First-principles data

tetragonal Sc₃InYN₅ [I4mm, No. 107] | PET-OMAD-S (machine-learned potential) | GH: 129.6 GPa | Hill Young's modulus EH: 314.5 GPa | C11: 363.1 GPa | C12: 78.95 GPa | C13: 104.2 GPa | C33: 341.6 GPa
SnGe [P63/mmc] | PET-MAD-S 1.6 (machine-learned potential) | formation energy: 0.33 eV atom⁻¹
orthorhombic YInAl₂N₄ [Pmmm, No. 47] | HSE03 | computed direct band gap: 2.159 eV
orthorhombic Nb₂MoSi₆ [C222, No. 21] | MACE-MPA-0 (machine-learned potential) | bulk modulus K: 231 GPa
orthorhombic FeSn₂ (iron distannide) [Fmmm, No. 69] | RPBE | total magnetic moment per atom: 0.00 μ_B/atom
monoclinic Ni₃Sn₂Sb₂ [C2/m, No. 12], +2% biaxial strain in the (001) plane | PBE | longest Sn–neighbour distance in the first coordination sphere: 3.004 Å | εzz (z normal to the (001) plane): -1.802 %
trigonal C₅Si₃ [P3m1, No. 156], at 2 GPa | PBE | density of states within about 0.2 eV of the Fermi energy: 0.182 states/eV per atom
CsGaS₂-mC16 [C2/c, No. 15], -1% uniaxial strain along [010] | PBE | strain energy Es: 0.240 meV/atom | uniaxial stress σ (positive in tension): -0.150 GPa
orthorhombic MnFe₄Co₂ [Fmm2, No. 42], +0.8% biaxial strain in the (001) plane | PBE | a-axis length: 2.839 Å | unit-cell parameter b: 4.058 Å | c: 27.95 Å | crystallographic density Dx: 8.171 g/cm3 | average distance from each atom to its closest neighbor: 2.445 Å | d_min(Fe–first shell): 2.435 Å
tetragonal BaCaHf₂O₆ [P4/mmm, No. 123], at 9 GPa | PET-OMAD-S (machine-learned potential) | average volume per atom: 13.2 Å³ per atom
monoclinic RbMnW₂O₈ [C2/c, No. 15] | PBE+U | a-axis length: 10.24 Å | unit-cell parameter b: 5.505 Å | c: 16.47 Å | β (conventional cell): 93.60 °
orthorhombic Na₂VO₃ [Cmc2₁, No. 36], on the lattice of Na2SiO3 | r2SCAN | average distance from each atom to its closest neighbor: 1.898 Å | mean bond length between the V site and its 4 nearest neighbours: 1.792 Å
Ba2TiSnO6 [P4mm], -1% biaxial strain in the (001) plane | PBE | average volume per atom: 13.9 Å³ per atom
monoclinic TaCuBr₂F [P2/m, No. 10], on the lattice of VCuBr2F | PBEsol (remark: doubtful: a control may not isolate what it is meant to, or may not be quite as described) | computed energy band gap: 0.00 eV
hexagonal HfCo₆Ge₄Si₂ [P6̄m2, No. 187], +2% biaxial strain in the (11-20) plane | MACE-MPA-0 (machine-learned potential) | average volume per atom: 13.2 Å³ per atom
zinc-blende ZnO, -2% biaxial strain in the (111) plane | PBEsol+D3(BJ) | average volume per atom: 11.5 Å³ per atom [experiment: unstrained ZnO (P63mc): volume 11.90 Å³/atom (298 K, diffraction)]
BiSbSe₃, atomically thin sheet | PBE0@PBE | computed direct band gap: 2.057 eV
trigonal InAlN₂ [P3m1, No. 156] | revPBE | frequency of the lowest Γ-point optical mode (negative values denote imaginary frequencies): 143.7 cm-1
frankdicksonite (barium fluoride), -3% biaxial strain in the (110) plane | PW91 | strain energy Es: 12.18 meV/atom | mean biaxial stress (tension positive): -3.009 GPa
hcp Ag [P63/mmc] | EAM (force field) | average volume per atom: 17.2 Å³ per atom [experiment: volume 17.81 Å³/atom (diffraction)]
rhombohedral LiHP₂O₆ [R32, No. 155] | PBE+D3 | average volume per atom: 6.9 Å³ per atom
tetragonal Pb₂HfTiO₆ [I4mm, No. 107] | PBE | computed direct band gap: 2.628 eV
hexagonal NbWSe₄ [P6̄m2, No. 187] | PET-MAD-S 1.6 (machine-learned potential) (remark: doubtful: it includes the strain energy of another functional's geometry) | formation energy: -0.79 eV atom⁻¹
trigonal SnGeSi [P3m1, No. 156], -2.4% uniaxial strain along [0001] | revPBE | density of states within about 0.2 eV of the Fermi energy: 0.037 states/eV per atom